* ZrAg2Cl6 (R-3), (0001)-plane biaxial strain: -2%: HSE06+D3(BJ) calculated Eg^dir 4.164 eV, total energy per atom referenced to zero strain 2.685 meV/atom, ⟨σ∥⟩ (tension positive) -0.894 GPa
* Zr2N2Se (P6_3/mmc): HISS calculated Eg^dir 2.961 eV
* Be2Mg2SeTe3 (P-4m2), on the lattice of Be2Mg2STe3: DFT (LDA) calculated Eg^dir 1.824 eV
* TiSi3O8 (C2/m): hybrid DFT (HSE06) calculated Eg^dir 3.591 eV
* Ca2VAsO7 (Cm), +0.5% uniaxial strain along [100]: mBEEF calculated Eg^dir 4.049 eV
* Ca2SnO4 (Pnma): hybrid DFT (HSE06) calculated Eg^dir 4.127 eV [lab value: Ca2SnO4 (Pbam): band gap 5.05 eV]
* TeS2 (R-3m), under uniaxial strain of +3.6% in the [11-20] direction: HSE06+D3 calculated Eg^dir 0.983 eV, total energy per atom referenced to zero strain 8.887 meV/atom, uniaxial stress σ (positive in tension) 3.069 GPa
* GaBP2 (P-4m2), at 8 GPa: hybrid DFT (HSE06) calculated Eg^dir 1.306 eV
* Pb2CdSn2S5 (R-3m), +1.5% biaxial strain in the (0001) plane: r2SCANh calculated Eg^dir 0.789 eV, total energy per atom referenced to zero strain 3.164 meV/atom, ⟨σ∥⟩ (tension positive) 1.369 GPa
* GaInI6 (C2): HSE06+D3(BJ) calculated Eg^dir 2.096 eV, reciprocal of the direction-averaged inverse hole effective mass 0.971 m₀, Voigt–Reuss–Hill shear modulus 10.15 GPa, Young's modulus (Voigt–Reuss–Hill average) 25.52 GPa, ν_VRH 0.257
* Mg3Te2S (Cc), pressure: 1 GPa: HISS calculated Eg^dir 3.662 eV
* β-cristobalite SiO2 (I-42d), under uniaxial strain of +3% in the [100] direction: DFT (PBEsol) calculated Eg^dir 5.666 eV [lab value: unstrained SiO2 (P42/mnm): optical gap 8.75 eV (single crystal, 290 K, optical absorption threshold)]
* ZnMgSSe (R3m), pressure: 0.5 GPa: mTASK calculated Eg^dir 3.493 eV
* Al3BN2As2 (Cm): HSE03 calculated Eg^dir 0.471 eV
* AlAgMg2Te4 (I-42m): DD-PBE0 calculated Eg^dir 2.715 eV
* PtSnHf2S8 (C2/m): LC-ωPBE calculated Eg^dir 6.106 eV